First-principles data

compound  space group  system  experiment  functional  result
YInAl2N4  I-4  -  -  PET-OMAD-S+D3(BJ) (machine-learned potential)  bulk modulus K 160 GPa
IrSbTe  P2₁3  -  -  DFT (PBEsol)  Poisson's ratio νH in the Hill approximation 0.248; longitudinal wave speed cL in a polycrystal 4.763 km/s; polycrystalline transverse sound velocity 2.757 km/s; elastic Debye temperature θD 325.7 K
MgSc2HfO6  R3  -  -  MACE-MPA-0 (machine-learned potential)  heat of formation -3.50 eV/atom
YPb₂  Cmcm  +0.75% biaxial strain parallel to (100)  unstrained YPb2 (Cmcm): volume 27.77 Å³/atom (diffraction)  DFT (PBEsol)  V/N 27.7 Å³ per atom